DFT results

Experiment gives Cu3AsS4 (I-42m) a band gap of 1.2 eV. Within r²SCAN, Cu3AsS4 (I-42m) (remark: doubtful: the gap is so narrow that the bands may be crossed or inverted) is found to have a theoretical smallest direct gap of 0.156 eV.
Measurements on Li3VO4 (Pmn21) find an optical gap of 3.87 eV (single crystal, UV-visible transmission edge). Within WC, Li3VO4 (I-42m) is found to have a theoretical smallest direct gap of 4.060 eV.
Within r2SCAN50, triclinic RbB3S5 (P1, No. 1) is found to have a theoretical smallest direct gap of 6.260 eV.
Within PBEsol, triclinic GaSe2 (P1, No. 1) (+2.4% uniaxial strain along [100]) is found to have a theoretical smallest direct gap of 0.745 eV.
monoclinic C12H28NiP2Se4 (P21/c, No. 14) (at 6 GPa) was studied in DD-RSH-CAM, where its theoretical smallest direct gap equals 5.195 eV.
Cd2Zn3Se5 (I-4m2) (+3.6% biaxial strain in the (001) plane) was studied in HSE06, where its theoretical smallest direct gap equals 1.705 eV, its hole mass (harmonic mean over directions) equals 0.306 m_e, its energy relative to the unstrained cell equals 12.08 meV/atom and its mean in-plane stress, positive in tension equals 2.061 GPa.
MgAlInSnO6 (R3) was studied in PBE0, where its theoretical smallest direct gap equals 5.235 eV.
TiSn2S3Se3 (R3) (-1% uniaxial strain along [11-20]) was studied in HSE06+D3, where its theoretical smallest direct gap equals 1.274 eV, its energy relative to the unstrained cell equals 0.830 meV/atom and its uniaxial stress, positive in tension equals -0.995 GPa.
monoclinic ScPb2TaO6 (P21/c, No. 14) (at 6 GPa) was studied in r²SCAN, where its theoretical smallest direct gap equals 3.074 eV.
Within DD-r2SCANH, monoclinic SO3 (P21/c, No. 14) is found to have a theoretical smallest direct gap of 10.20 eV and a median energy of the optical transitions of 16.14 eV.
As measured, ZnTiO3 (R-3) has a band gap of 3.1 eV. Within WC, LiNbO3-type ZnTiO3 (R3c, No. 161) is found to have a theoretical smallest direct gap of 2.906 eV.
monoclinic CCl3F3Si (C2/m, No. 12) was studied in rVV10, where its theoretical smallest direct gap equals 5.766 eV.